| Formula | Symmetry | System | measured | Method | Remark | Result |
|---|---|---|---|---|---|---|
| LiTbS2 | R-3m | - | - | hybrid DFT (HSE06) | 4f levels left out | calculated minimum direct energy gap 3.80 eV |
| Ca2ZrO4 | Pbam, orthorhombic | S_i | - | r2SCAN, against HSE06's band edges | - | donor level below the CBM 3.16 eV; EA − EV 3.39 eV; depth of the deepest CTL from the closest band edge 2.30 eV |
| Ca3MoO6 | P21/c, monoclinic | - | - | DFT (r2SCAN) | - | volume per atom 12.8 A^3/atom |
| SrCu2O4 | I41/a, tetragonal | - | - | DFT (r2SCAN) | - | incompressibility 123 GPa |
| Mg4FeO5(01-2) surface | C2/m, monoclinic | - | - | r2SCAN+U+rVV10 | - | surface formation energy 1.23 J/m2 |
| Cu2MgSnTe4 | I-42m, tetragonal | - | - | hybrid DFT (HSE06) | - | hole Fermi surface complexity factor (HSE06) 1.7; hole mass mh along the lowest-mass direction with the HSE06 hybrid functional 0.46 mₑ; HSE06-calculated hole mass mh along the highest-mass direction 0.50 mₑ; smallest HSE06 direct gap between the top two valence bands near the band edge 0.01 eV; assured hole complexity factor calculated with the HSE06 hybrid functional 1.7; assured hole density-of-states effective mass (HSE06) 0.68 mₑ |
| Fe2Co3Ge | P-3m1, trigonal | - | - | DFT (r2SCAN) | - | volume per atom 11.6 A^3/atom |
| Sc2Cd3Si | Pmc21, orthorhombic | - | - | DFT (r2SCAN) | - | ρ 6.10 g/cc; formation energy with respect to competing phases 161 meV/atom; cohesive energy (E_coh) 2.95 eV atom⁻¹; total DOS at the Fermi energy 0.23 per eV per atom |
| CaMn2O4 | Pbcm, orthorhombic | - | volume = 10.89 Å³/atom (293 K, diffraction) | hybrid DFT (HSE06) | - | volume per atom 10.9 A^3/atom |
| MgHgCd2S4(110) surface | I-42m, tetragonal | - | - | r2SCAN+rVV10 | - | surface formation energy 0.58 J/m2 |
| La4Ir2I | R-3m | (0001) surface | - | RPBE | on (0001), next to Ir and La | ΔE‡(N2* dissociation, RPBE) 1.43 eV; RPBE activation energy for N2 dissociation from the gas phase 1.31 eV; E_ads(dissociated N2, adjacent fragments, RPBE) -0.52 eV; transition-state energy ETS for dissociative adsorption of N2 with the RPBE functional 1.311 eV |
| Mg2Zr5O12 | P-1, triclinic | - | - | DFT (r2SCAN) | - | ρ 5.20 g/cc; formation energy with respect to competing phases 44 meV/atom; cohesive energy (E_coh) 7.01 eV atom⁻¹ |
| TmCuAs2 | P4/nmm | (102) surface | - | DFT (r2SCAN) | - | r²SCAN ΔE_ads(O) -1.217 eV; OOH adsorption energy using the regularized-restored SCAN (r²SCAN) functional 1.27 eV; atomic oxygen adsorption energy minus OOH adsorption energy from the r²SCAN meta-GGA -2.48 eV |
| BaSb2O4 | C2/m | - | - | hybrid DFT (HSE06) | - | calculated minimum direct energy gap 4.31 eV |
| schreibersite (Fe2NiP) | - | - | - | DFT (r2SCAN) | - | largest local moment 2.71 μB; magnetisation μ0M 1.26 T; magnitude of the spin polarisation P at the Fermi energy 48 %; E(lowest non-FM order) − E(FM) 31 meV per magnetic atom |
| ScPdPt6 | P4/mmm | - | - | DFT (r2SCAN) | - | net magnetization 0.00 μ_B/atom |
| HgAu2GeTe3S | Cm, monoclinic | - | - | r2SCAN+rVV10 | - | ρ 7.93 g/cc; formation energy with respect to competing phases 112 meV/atom; cohesive energy (E_coh) 2.92 eV atom⁻¹ |
| Ta2Co3Si(0001) surface | P63/mmc, hexagonal | - | - | DFT (r2SCAN) | - | surface formation energy 2.74 J/m2 |
| KBa7Sr8O16 | C2/m, monoclinic | - | - | r2SCAN0 | - | volume per atom 18.8 A^3/atom |
| Nb3C2 | R-3m, rhombohedral | neutral v_C, under carbon-rich conditions | - | DFT (r2SCAN) | - | E_f 1.32 eV |
| Ag4Ga3Sb(SO4)8 | Cm | no spin | - | r2SCANh | - | ρ 4.11 g/cc |
| RbFeMo2O8 (rubidium iron molybdate) | P-3, trigonal | - | - | r2SCAN+U+rVV10 | - | net magnetization 0.00 μ_B/atom |
| La2Mg3Ag9 | C222, orthorhombic | - | - | DFT (r2SCAN) | - | ΔHf -0.26 eV atom⁻¹ |
| CuGeAsTe | R3m | (01-12) surface | - | r2SCAN+rVV10 | - | surface formation energy 0.45 J/m2 |
| MgP2 | Pna21, orthorhombic | Ti_P | - | the study of a defect (r2SCAN, along one configuration coordinate) | - | full width at half height of the defect luminescence band at 300 K 0.27 eV; defect electron-phonon coupling strength (Huang-Rhys S) 8.3 |
| K2Cu2Te5 | Cmcm | (111) surface | - | DFT (r2SCAN) | - | surface formation energy 0.25 J/m2 |
| Mg32MoPt16Sn15 | P1, triclinic | - | - | DFT (r2SCAN) | - | incompressibility 88 GPa |
| InAl7N8(023) surface | Cm, monoclinic | - | - | r2SCAN+rVV10 | - | surface formation energy 2.44 J/m2 |
| CsYCdTe3(010) surface | Cmcm, orthorhombic | - | - | DFT (r2SCAN) | may be polar | surface formation energy 0.55 J/m2 |
| Sc2Se2S | C2/m, monoclinic | - | - | G0W0 from r2SCAN (with r2SCAN's spin-orbit coupling added) | - | calculated spin-orbit-corrected G0W0 minimum direct gap 2.76 eV; calculated ΔEg (direct minus fundamental, SOC-corrected G0W0) 0.89 eV |
| Ba15TiP48 | P1, triclinic | - | - | r2SCAN+rVV10 | - | ρ 3.77 g/cc; formation energy with respect to competing phases 58 meV/atom; cohesive energy (E_coh) 4.04 eV atom⁻¹ |
| Ag2HgSnSeS3 | Cm, monoclinic | - | - | HSE06 with spin-orbit coupling where it matters, at 300 K | - | HSE06 density-of-states hole mass mdh 1.02 mₑ |